Calculated properties

| crystal | space group | system | theory | result | experimental value |
|---|---|---|---|---|---|
| AuCuSn2 | No. 164 | -1.6% (10-10) biaxial strain | DFT (PBE) | unit cell dimension c 5.250 angstrom; ρ 9.752 g/cm^3; avg. NN distance r_NN 2.694 angstrom; smallest first-neighbour distance of copper 2.625 angstrom; longest Cu bond length in the first coordination shell 2.782 angstrom; strain perpendicular to the (10-10) plane 2.030 % | unstrained AuCuSn2 (P-3m1): a = 4.26, c = 5.269 Å (single crystal, X-ray diffraction) |
| LaVSe4 | P2/m | - | r²SCAN+D3(BJ)-ATM | net spin moment 0.31 Bohr magnetons per atom | - |
| Hf2N2S | No. 194 | -4.5% (0001) biaxial strain | revPBE | reciprocal of the direction-averaged inverse hole effective mass 0.414 m0; strain energy 71.83 meV per atom; mean in-plane stress (negative in compression) -18.65 GPa | - |
| AlB7P8 | No. 44 | - | PBE+D3(BJ) | volume 16.1 Å³/atom | - |
| Hg4TeSe2S | No. 111 | - | DFT (PBEsol) | shear modulus (VRH average) 12.97 GPa; modulus of elasticity (Hill average) 35.83 GPa; C11 60.71 GPa; C12 45.11 GPa; C13 45.17 GPa; C33 59.96 GPa | - |
| hafnium nitride (HfN) | No. 216 | -1.2% (001) biaxial strain | PW91 | DOS near E_F (about ±0.2 eV) 0.325 states/eV per atom; mean Fermi velocity ⟨v_F⟩ 7.340 10⁵ m/s; strain energy 4.152 meV per atom; mean in-plane stress (negative in compression) -3.701 GPa | - |
| GeSiO4 | No. 82 | +1.5% (001) biaxial strain | PET-MAD-S 1.6 (machine-learned potential) | strain energy 0.816 meV per atom; mean in-plane stress (negative in compression) 0.612 GPa | - |
| Ba3SrZr2Nb2O12 | No. 107 | under uniaxial strain of +0.5% in the [001] direction | r2SCAN meta-GGA | calculated E_gap 0.00 eV | - |